optB88-vdW predicts that TiInBr6 in R-3 has a volume of 28.7 Å³ per atom.

PBEsol predicts that MgY2 in I4/mmm (+0.75% biaxial strain in the (100) plane) has a volume of 28.3 Å³ per atom.

PBEsol gives Rb3SbF6 in R3 (+1% biaxial strain in the (0001) plane) a volume of 20.9 Å³ per atom.

r2SCAN predicts that the scandium titanium tantalum oxide ScTiTa2O8 in P2 has a volume of 11.5 Å³ per atom.

PET-OMat-S (machine-learned potential) predicts that BaIrPb intermetallic in P4/nmm (under 8 GPa pressure) has a volume of 25.9 Å³ per atom.

As measured, unstrained CV2 (Pbcn) has a volume of 10.99 Å³/atom (diffraction). r2SCAN gives CV2 in Pbcn (-1% strain applied along the [100] axis) a volume of 10.8 Å³ per atom.

PET-OMat-S (machine-learned potential) gives Al6Se3S2 in R-3m a volume of 21.2 Å³ per atom.

PBEsol gives Fe5PtZnNi3 in P4mm a volume of 11.6 Å³ per atom.

PBEsol+D3 predicts that O in P42/mnm has a volume of 20.1 Å³ per atom.

PET-OMat-S (machine-learned potential) predicts that W2Ir3Co3 intermetallic in Pm has a volume of 13.3 Å³ per atom.

r2SCAN gives CoPtPdCu intermetallic in P4mm (parallel spins) a volume of 13.3 Å³ per atom.

LDA gives Hf2AuAl intermetallic in I4/mmm a volume of 17.9 Å³ per atom.

EAM (force field) gives L11 PtCu in R-3m (biaxial ε∥ = -0.8%, (10-10) plane) a volume of 12.7 Å³ per atom.

PBEsol gives LiTiPtGa intermetallic in P-43m a volume of 14.2 Å³ per atom.

MACE-MPA-0 (machine-learned potential) predicts that BaCdSb2 in P4/nmm has a volume of 33.0 Å³ per atom.

PET-OMAD-S (machine-learned potential) gives B2 PdAl in Pm-3m (biaxial ε∥ = +1.6%, (001) plane) a volume of 14.2 Å³ per atom.

r2SCAN gives the calcium lanthanum ruthenium oxide Ca2LaRuO6 in C2/m a volume of 13.9 Å³ per atom.

HSE06 gives the lithium calcium silver chloride LiCa2AgCl6 in R3 (biaxial ε∥ = +1%, (0001) plane) a volume of 25.3 Å³ per atom.

r2SCAN gives BaMgSeSO8 in R3 (under 10 GPa pressure) a volume of 11.6 Å³ per atom.

Experiment gives Ge (P43212) a volume of 20.45 Å³/atom (diffraction). r2SCAN predicts that ST12 Ge has a volume of 20.9 Å³ per atom.

r²SCAN+SOC predicts that Hf2ZnAl in P4/mmm has a volume of 18.1 Å³ per atom.

SevenNet-l3i5 (machine-learned potential) predicts that Cd5SSeTe3 in R3m (R3m site ordering, fraction of unlike pairs = 7%) has a volume of 32.9 Å³ per atom.

MACE-MPA-0 (machine-learned potential) predicts that V2FePd5 intermetallic in P-4m2 has a volume of 14.4 Å³ per atom.

EAM (force field) gives Mg2PtAl in P63/mmc a volume of 20.1 Å³ per atom.